Computed values

Crystal & Symmetry & Case & Theory & Remark & Result & measured \\
\hline
L10 AuCu & P4/mmm, no. 123 & (110)-oriented surface, 10.1 Å film & DFT-LDA & - & density of states within about 0.2 eV of the Fermi energy 0.302 states/eV per atom & - \\
MnFeGaAs & P2_1, no. 4 & - & SevenNet-0 (machine-learned potential) & - & B_0 99 GPa & - \\
ordered W0.5Mo0.5STe & P-6m2, no. 187 & Br on the S site, under -1.6% of biaxial strain in the (0001) plane (on the ordered crystal's own axes), 1 in 8 & rVV10 & - & unit cell dimension a 3.344 Å; lattice constant c 13.55 Å; average nearest-neighbor distance at the 3-coordinate dopant site 2.705 Å; ΔV/V (per-atom volumes) 0.870 % & - \\
CaAlAs & P3m1 & - & PET-MAD-S 1.6 (machine-learned potential) & - & E_form -0.73 eV/atom & - \\
Nb2Mn & - & (0001) film, about 11 Å thick ({111} on the underlying cubic axes), with Ta for the outermost Nb & GGA-PBEsol & - & theoretical VBM–CBM gap 0.00 eV & - \\
ordered Zr0.5Ti0.5Se2 & Cmmm, no. 65 & - & GFN1-xTB (tight binding) & doubtful: it relaxed to a cell whose proportions differ from the given one's by over 8% & atomic volume 23.3 Å3/atom & Zr0.5Ti0.5Se2 (P2/m): volume 23.13 Å³/atom (diffraction) \\
ordered W0.75Mo0.25Si2 & Immm, no. 71 & - & GGA-PBEsol & - & unit cell dimension a 4.525 Å; length of lattice vector b 7.817 Å; lattice constant c 9.050 Å; mass per unit volume 9.048 g/cc; average nearest-neighbor distance 2.592 Å; minimum interatomic distance 2.582 Å & - \\
ordered SrHf0.5Ti0.5O3 & I4/m, no. 87 & (100)-oriented surface, 11.2 Å film & GGA-PBEsol & - & ionization potential 6.24 eV & - \\
Al & Fm-3m & (001) surface, 22.2 Å film & DFT-LDA & - & work function 4.48 eV & work function 4.41 eV (fcc, (001) face) \\
AlCu & - & (11-20)-oriented film, about 8 Å thick, with In for the outermost Al & GGA-PBEsol & doubtful & density of states within about 0.2 eV of the Fermi energy 0.273 states/eV per atom & - \\
La2Ti2SiO9 & C2/m & neutral O vacancy (site 7 of 7), 28-atom cell, from the pure elements & GGA-PBE & doubtful: it includes the strain energy of another functional's geometry & E_f 5.61 eV & - \\
La2PN & P4/mmm, no. 123 & - & GGA-PBEsol & doubtful: it includes the strain energy of another functional's geometry & alloy formation enthalpy from the Fm-3m parent compounds LaN and LaP 281.2 meV/atom & - \\
TiSnSe4 & - & sheet & r²SCAN & - & work function 5.84 eV & - \\
InGaS3 & Cm, no. 8 & (010)-oriented surface, 3.8 Å film & GGA-PBE & - & ionization potential 6.20 eV & - \\
Zn2CdO3 & Cmc21 & (100) surface, 5.1 Å film & GGA-PBE & - & E_vac − E_CBM 4.88 eV & - \\
sinoite (disilicon dinitride oxide) & - & Se on the N site, 1 in 12 & GGA-PBE & doubtful & substitutional energy 5.79 eV & - \\
boron phosphide & - & (110)-oriented film, about 10 Å thick & HSE06@PBE & - & theoretical VBM–CBM gap 1.26 eV & - \\
CrMo3C2N2 & P-6m2, no. 187 & (11-20)-oriented surface, 4.2 Å film & GGA-PBEsol & doubtful & average nearest-neighbor distance 1.994 Å; vertical distance between the film's topmost and bottommost nuclei 2.730 Å; minimum interatomic distance 1.863 Å & - \\
PbBrI & R3m & - & HSE06@PBE & - & theoretical VBM–CBM gap 3.09 eV & - \\
V2TaMoC4 & C2/m & - & PET-OMAD-S (machine-learned potential) & - & atomic volume 9.7 Å3/atom & - \\
Ga2AlNP2 & Imm2, no. 44 & neutral N-site vacancy, 30-atom cell & DFT-LDA & doubtful & theoretical largest gap near E_F 0.375 eV & - \\
1T-hafnium diselenide & - & Nb on the Hf site, 1 in 9 & B3LYP & - & total magnetic moment per cell 1.001 μB; maximum local spin moment 0.568 μB & - \\
In3GaSe4 & Pm & Sn substituting for In (site 1 of 3), 8.33% Sn & PBE+D3(BJ) & - & unit cell dimension a 6.882 Å; length of lattice vector b 3.973 Å; lattice constant c 8.539 Å; average nearest-neighbor distance at the 4-coordinate dopant site 2.710 Å; ΔV/V (per-atom volumes) 0.626 % & - \\
TiPt3 & - & (111)-oriented film, about 9 Å thick, with Ir for the outermost Pt & rVV10 & - & work function 5.43 eV & - \\